compound; symmetry; case; method; result; measured
nisbite (nickel diantimonide); -; double counting: fixed, kelvin: 600, wavelength: 633; r²SCAN+DMFT at 600 K with no U on the anions and a fixed double counting, paramagnetic, from the conductivity under 0.5 eV; ħω_p (DMFT, σ(ω) integrated from 0 to 0.5 eV) 5.20 eV; -
K4CdBi2; R-3m; -; DFT (r2SCAN); high-frequency dielectric constant ε∞ (r2SCAN) 5.61; -
HfZrRh2Sb2; P-4m2; (112) surface; DFT (r2SCAN); ionization energy 4.05 eV; -
CdGa2GeAs4; Pmn21; -; r²SCAN+rVV10; bulk modulus B 69 GPa; -
Zn2BeSe3; Imm2; (010) facet; r²SCAN+rVV10; surface energy 0.57 J/m2; -
dialuminium titanium pentaoxide; P-1; -; hybrid DFT (HSE06); theoretical E_gap 4.80 eV; -
Sr3Be4Si4B4O21; P21; -; DFT (r2SCAN); "calculated density 3.71 g/cm³; decomposition energy ΔEd (compound minus competing phases) 18 meV/atom; cohesive energy 6.45 eV per atom"; -
BaSrTi2O6; P4/mmm; -; hybrid DFT (HSE06); theoretical smallest direct gap 3.50 eV; BaSrTi2O6 (alloy, Pm-3m): smallest direct gap = 3.96 eV (film, optical transmittance)
trifluorosulfonium tetrafluoroborate; Pnma; -; r²SCAN+rVV10; volume 12.3 Å3/atom; volume = 13.77 Å³/atom (diffraction)
Au6Sn7Si3P12; R3; temperature: 600, bands: hse06, carriers: holes, doping: 19; AMSET without the carriers' screening of phonons (r²SCAN's bands fitted to HSE06's, with spin-orbit coupling); "hole POP scattering rate at 600 K (undoped crystal) 40.7 per ps; p-type Seebeck coefficient S (10¹⁹ cm⁻³, 600 K, AMSET) 460 uV/K"; -
In2TaNbO6; R3; -; DFT (r2SCAN); theoretical Kane energy at the minimum direct band gap 0.01 eV; -
Be5Te4Se; I-4m2; -; r²SCAN+rVV10; "shear elastic modulus 45 GPa; elastic modulus 109 GPa"; -
mercury(II) metavanadate; Pbca; -; r²SCAN+D4; volume 11.6 Å3/atom; volume = 11.81 Å³/atom (diffraction)
Al3BS6; P21; -; DFT (r2SCAN); "calculated density 2.51 g/cm³; cohesive energy 4.50 eV per atom"; -
SrAg2SiS4; I-42m; -; DFT (r2SCAN); theoretical smallest direct gap 1.80 eV; -
CsCuHfTe3; P21/m; -; r²SCAN+rVV10; magnetization M 0.00 μ_B/atom; -